compound	symmetry	system	experimental value	theory	remark	result
CuPt-type GaCuS2	-	-	GaCuS2 (chalcopyrite, I-42d): band gap 2.4 eV	PW91	-	theoretical direct band gap 0.239 eV
trigonal Ge3SSeTe	P3m1	-1.5% (11-20) biaxial strain	-	PBE	doubtful	first-shell Se bond distance (max.) 3.085 Å
monoclinic HfCaRb2Se4	C2/m	+1.2% [100] uniaxial strain	-	PBEsol	-	first-shell Rb bond distance (max.) 3.425 Å; mean transverse normal strain -0.300 %
Sc4In3N7	R-3m	R-3m order with 29% unlike pairs	-	PBE	-	volume 12.2 Å^3/atom
orthorhombic Hf2SrBaO6	Amm2	-	-	PBEsol	-	volume 13.9 Å^3/atom
rhombohedral Nb2Li16N8O	R-3	+1.5% (11-20) biaxial strain	-	PET-OMat-S (machine-learned potential)	-	volume 10.0 Å^3/atom
tetragonal Sr2NaSiI	P4mm	-	-	r²SCAN	-	softest optical mode frequency at q = 0 (negative if unstable) 44.64 1/cm
ZrWS3Se	-	two-dimensional crystal	-	PBE	-	heat of formation -0.98 eV atom⁻¹
triclinic Al3Ga3AsP5	P1	-	-	LDA	doubtful	electron effective mass m* 0.18 m0
CoNi2Sn6	I4/mmm	-	-	PBE	without LO-TO splitting	top zone-centre optical mode 176 1/cm
B2 AlCo	Pm-3m	-	band gap 0 eV (metallic, no gap)	vdW-DF-cx	-	theoretical energy gap 0.00 eV
monoclinic CrMoSb4	P2	-	-	PBE	-	volume 23.7 Å^3/atom